First-principles data

Ti2SnSe6 (P-3m1) was studied in HSE06+D3(BJ), where its calculated minimum direct band gap equals 0.694 eV, its Voigt–Reuss–Hill shear modulus equals 30.55 GPa, its Hill Young's modulus EH equals 74.80 GPa, its elastic stiffness coefficient c11 equals 133.9 GPa, its elastic stiffness coefficient c12 equals 30.19 GPa and its elastic stiffness coefficient c13 equals 15.69 GPa.
Within HSE06, ScAlN₂ (No. 166) (at 8 GPa) is found to have a calculated minimum direct band gap of 3.814 eV.
Within PBEsol, SiO₂ (No. 9) (-0.8% biaxial strain in the (010) plane) is found to have a calculated minimum direct band gap of 5.645 eV. Measurements on unstrained SiO2 (P42/mnm) find an optical gap of 8.75 eV (single crystal, 290 K, optical absorption threshold).
Within PBEsol, LiCo2IO6 (R3) is found to have a calculated minimum direct band gap of 0.570 eV.
Within PBEsol, FrRb₂TaO₄ (No. 121) is found to have a calculated minimum direct band gap of 3.361 eV.
K₂HSeI (No. 11) was studied in HSE06, where its calculated minimum direct band gap equals 4.126 eV.
Within HSE06, CdHgS₂ (No. 115) (at 4 GPa) is found to have a calculated minimum direct band gap of 1.256 eV.
K₂MgH₃F (No. 71) (+2% biaxial strain in the (001) plane) was studied in DD-PBE0, where its calculated minimum direct band gap equals 6.724 eV.